Computed values

1. Ca₃Mn₃N₅ (calcium manganese nitride) (space group P1̄): PBEsol+DMFT at 600 K magnetic-ion character at the poorer band edge in DMFT, set to 0 if gapless or if a wide band determines the gap 0.00 %, mean long-time local moment on manganese in dynamical mean-field theory 3.00 Bohr magnetons
2. CuCrS₂ (copper chromium sulfide) (space group R3m): DFT-HSE06 theoretical min. direct gap 2.21 eV; vs experiment: CuCrS2 (R3m): smallest direct gap = 1.21 eV (nanostructure, UV-vis-NIR absorption)
3. Nb₃Cr₃N (niobium chromium nitride) (space group Fd3̄m): DFT-r2SCAN V/N 13.4 Å³ per atom
4. Ca₃SiBr₂ (space group C2/m): diffusion Monte Carlo on cohesion (with LDA's fixed nodes) diffusion Monte Carlo cohesive energy 3.49 eV per atom